Simulation summary

Calculations on Na2CdTe (Fm-3m) with r²SCAN+rVV10 yield a modulus of rigidity of 14 GPa and an elastic modulus (E) of 36 GPa.
Calculations on Zr2O (Pnnm, #58) with DFT-r2SCAN yield a density ρ of 6.92 g/cm^3, a cohesive energy of 6.70 eV atom⁻¹ and a DOS at the Fermi level of 0.387 per eV per atom.
Calculations on FeBr3 (R-3, #148) with a test of r²SCAN+U+rVV10's magnetic order (no splitting calculated) yield an average altermagnetic splitting ⟨ΔE⟩ from HSE06 of 0.000 eV.
With DFT-r2SCAN, we obtain for YPtGe (I41md) an enthalpy of formation of -1.16 eV atom⁻¹.
With DFT-r2SCAN, we obtain for VCr4CoS8 (P2/m, #10) a calculated band gap E_g of 0.41 eV.
With DFT-r2SCAN, we obtain for CdHgTe2 (P-4m2, #115) a high-frequency dielectric constant ε_∞ (r2SCAN) of 10.76.
With r²SCAN+U, we obtain for KCoVO4·H2O (Pmn21) an enthalpy of formation of -1.80 eV atom⁻¹.
With r²SCAN+rVV10, we obtain for TlC8F (P3) a compression modulus of 108 GPa.
Calculations on zinc blende GaN with DFT-PBE yield a V/N of 11.8 Å3/atom. In the lab, GaN (P63mc) shows a volume of 11.52 Å³/atom (diffraction).
With DFT-r2SCAN, we obtain for NaCaP (P4/nmm) a density ρ of 2.28 g/cm^3, a decomposition energy (negative if stable) of 36 meV/atom and a cohesive energy of 3.15 eV atom⁻¹.
With DFT-HSE06, we obtain for Y4SrBa2O9 (R3c, #161) a calculated band gap E_g of 5.36 eV.
With r²SCAN+rVV10, we obtain for CoCuKSe2 (Cccm, #66) a magnetization M of 0.00 μB per atom.
Calculations on CsBa2NpO6 (P21) with DFT-HSE06 yield a calculated E_g^dir of 3.13 eV.
Calculations on OsOCl3 (P42/mnm) with r²SCAN+rVV10 yield a largest site-resolved magnetic moment of 0.82 μB, a magnetisation μ_0M of 0.00 T and an energy by which FM order is favored over the best competing order of -74.5 meV per magnetic atom.
Calculations on GaIn2F5 (P4/mmm, #123) with DFT-r2SCAN yield an enthalpy of formation of -2.31 eV atom⁻¹.
With DFT-r2SCAN, we obtain for Rh5W3Ti8 (Pm-3m, #221) a density-of-states ratio g(E_F)/⟨g(E)⟩ (average taken on the emptier side) of 0.31 and an average density of states on the emptier side of 0.91 per eV per atom.
Calculations on GdCs3Cl6 (P2_1/c, #14) with DFT-PBE yield a calculated band gap E_g of 2.99 eV.
Calculations on ZrS3 (P2_1/m, #11) with r²SCAN+rVV10 yield a density ρ of 3.72 g/cm^3, a decomposition energy (negative if stable) of -92 meV/atom and a cohesive energy of 5.24 eV atom⁻¹. Measurements on ZrS3 (P21/m) find a density of 3.66 g/cm³ (monoclinic, 298 K).
Calculations on Ni3F8 (P2, #3) with r²SCAN+U yield a magnetization M of 0.00 μB per atom.
Calculations on full-Heusler TiRu2Ge (temperature: 900, doping: 20) with a constant relaxation time in r²SCAN with spin-orbit coupling yield a Seebeck coefficient at 900 K and an electron concentration of 10²⁰ cm⁻³ in the constant relaxation time approximation of -58 uV/K and a constant-relaxation-time thermoelectric power for 10²⁰ holes/cm³ at 900 K of 120 uV/K.
Calculations on CsB2F7 (P-1, #2) with r²SCAN0 yield a V/N of 17.2 Å3/atom.
Calculations on PtTeSe (P2_1, #4) with r²SCAN+D3 yield a V/N of 25.2 Å3/atom.
Calculations on K2Cd(N3)4 (C2/m) with DFT-r2SCAN yield a magnetization M of 0.00 μB per atom.
With r²SCAN+U, we obtain for Fe8Si3O16 (Cm, #8) a magnetization M of 0.00 μB per atom.